Computed values

tetragonal PdRhMg2Sb2 [P-4m2] / r²SCAN / V/N 20.4 Å3/atom
MgGa2 [I41/amd] / r²SCAN / V/N 18.1 Å3/atom; vs experiment: MgGa2 (P63/mmc): volume 19.01 Å³/atom (diffraction)
hexagonal AlZnBa2Ge2 [P-6m2] / GGA-PBE / V/N 28.4 Å3/atom
hexagonal Zn4PdCa [P-6m2] / GGA-PBEsol / V/N 16.8 Å3/atom